DFT results

InAlPAs [Pmm2] (under uniaxial strain of +1% in the [001] direction) was studied in HSE06@PBE, where its calculated band gap equals 1.75 eV.
Within r²SCAN+rVV10, W₁₀GeSi₅ [Fmm2] (uniaxial strain ∥ [010]: +3.6%, transverse dimensions constant) is found to have a calculated band gap of 0.00 eV.
Within DFT-LDA, rock-salt vanadium carbide [Fm3̄m] (at p = 12 GPa) is found to have a calculated band gap of 0.00 eV. Experiment gives VC (NaCl type, Fm-3m) at ambient pressure a band gap of 0 eV (a metal, no gap).
magnesium zinc oxide (MgZn₃O₄) [P3m1] was studied in GGA-PBE (remark: doubtful), where its calculated band gap equals 1.09 eV. In experiments on MgZn3O4 (alloy, P63mc), the band gap is 3.83 eV (film, optical absorption).
tungsten molybdenum oxide (W₂MoO₉) [Cmmm] (+3% (100) biaxial strain) was studied in GGA-PBEsol, where its calculated band gap equals 0.18 eV.
KSrCO₃F [P6̄m2] was studied in HSE06@PBE, where its calculated band gap equals 5.99 eV. When KSrCO3F (P-6m2) is measured, the optical gap is 6.36 eV (single crystal, UV transmission cut-off wavelength).
Within GGA-PBEsol, CrB-type vanadium monoboride (+0.75% (001) biaxial strain) is found to have a calculated band gap of 0.00 eV. As measured, unstrained VB (Cmcm) has a band gap of 0 eV (metallic, no gap).
Within GGA-PBE, Cs₂Cd₃As₂Se [P6/mmm] is found to have a calculated band gap of 0.00 eV.
Within HSEsol, lead zinc telluride (PbZnTe₂) [R3̄m] is found to have a calculated band gap of 0.00 eV.
aluminum nitride (AlN) [P6₃/mmc] (under uniaxial strain of +1.5% in the [112̄0] direction) was studied in revTPSS, where its calculated band gap equals 4.83 eV. Experiment gives unstrained AlN (hexagonal, P63mc) a band gap of 6.28 eV (0 K).
Within optB88-vdW, Nb₃MoCN₃ [Pmm2] is found to have a calculated band gap of 0.00 eV.
Within HSE06 hybrid DFT, Mo₂SeTe₃ [P3m1] (under biaxial strain of +1% in the (0001) plane, other dimensions fixed) is found to have a calculated band gap of 0.94 eV.